Computed values

formula; space group; method; result; measured
Mg(OH)Cl; P2_1/m, #11; vdW-DF3-opt2; theoretical least direct gap 4.81 eV; -
RbF; I4_1md, #109; HSE06 hybrid DFT; theoretical least direct gap 7.71 eV; RbF (NaCl structure, Fm-3m): band gap = 10.3 eV
GaAlSiO4; P6_3, #173; HSE06 hybrid DFT; theoretical least direct gap 4.97 eV; -
Li4TiO4; P-42_1c, #114; HSE06 hybrid DFT; theoretical least direct gap 6.49 eV; -
PbWO4; I41/amd; r2SCAN meta-GGA; theoretical least direct gap 4.02 eV; PbWO4 (I41/a): band gap = 4.7 eV (thermoluminescence and photocurrent)
ScVO4; P2/c; HSE06 hybrid DFT; theoretical least direct gap 3.56 eV; ScVO4 (I41/amd): optical gap = 3.49 eV (77 K, lowest band of the luminescence excitation spectrum)
LiGe2ICl4; C2, #5; rev-vdW-DF2; theoretical least direct gap 3.02 eV; -
ZnGaBS4; I-4; HSEsol; "theoretical least direct gap 3.10 eV; density 3.71 g/cm³"; -
Li2Zn(CO3)2; R-3, #148; HSE06 hybrid DFT; theoretical least direct gap 6.59 eV; -
Li6SbAs; P-6m2, #187; HSE06 hybrid DFT; "theoretical least direct gap 2.22 eV; density 2.80 g/cm³; energy above competing phases 16 meV/atom"; -
cubic CaSiO3 perovskite; -; DFT (PBE); theoretical least direct gap 4.58 eV; -
CaSO4; Cmcm; HSE06 hybrid DFT; theoretical least direct gap 7.55 eV; -
TlC6F; P3m1; HSE06 hybrid DFT; theoretical least direct gap 0.21 eV; -
AlRuO4; I4_1md, #109; HSE06 hybrid DFT; "theoretical least direct gap 1.48 eV; density 5.48 g/cm³"; -
K2PbO2F2; I4/mmm, #139; HSE06 hybrid DFT; theoretical least direct gap 1.63 eV; -
BaMnO(PO4); C2/m, #12; r2SCAN+U; theoretical least direct gap 2.53 eV; -
HfSeBr2; C2/m, #12; HSE06 hybrid DFT; theoretical least direct gap 2.39 eV; -
Cs2Mg2Te3; C2/m; HSEsol; "theoretical least direct gap 2.56 eV; theoretical band gap with spin-orbit coupling 2.40 eV; density 4.17 g/cm³; energy above competing phases 36 meV/atom"; -
CsAgMnO3; Pbcm, #57; r2SCAN+U; theoretical least direct gap 2.15 eV; -
Cs2TiS3; Cmcm, #63; HSEsol; "theoretical least direct gap 2.18 eV; density 3.77 g/cm³"; -
Cs4CdP2; R-3m, #166; HSE06 hybrid DFT; theoretical least direct gap 1.73 eV; -
SrUO4; Pbcm, #57; r2SCAN meta-GGA; theoretical least direct gap 2.34 eV; -
PbBiTe2Br; Pnma, #62; HSE06 hybrid DFT; theoretical least direct gap 1.60 eV; -
KLu3O5; Pmn21; r2SCANh; "theoretical least direct gap 5.28 eV; density 8.19 g/cm³"; -
MgCd2WO6; C2/m; r2SCANh; "theoretical least direct gap 3.79 eV; density 7.69 g/cm³; energy above competing phases 25 meV/atom"; -
K2CoMnS4; F222, #22; r2SCAN meta-GGA; theoretical least direct gap 0.32 eV; -
K2NiP2; Cmcm; r2SCANh; "theoretical least direct gap 1.53 eV; density 2.71 g/cm³"; -
SrSiO3; Cm, #8; DFT (PBE); theoretical least direct gap 4.58 eV; -
Fe5O6F2; Imm2, #44; r2SCAN meta-GGA; theoretical least direct gap 0.48 eV; -
KBe2F5; P31m, #157; HSE06 hybrid DFT; theoretical least direct gap 9.32 eV; -
CH4O2Se; P-1, #2; revPBE+D3; theoretical least direct gap 4.00 eV; -
K2MgSn; P63/mmc; HSE06 hybrid DFT; theoretical least direct gap 0.20 eV; -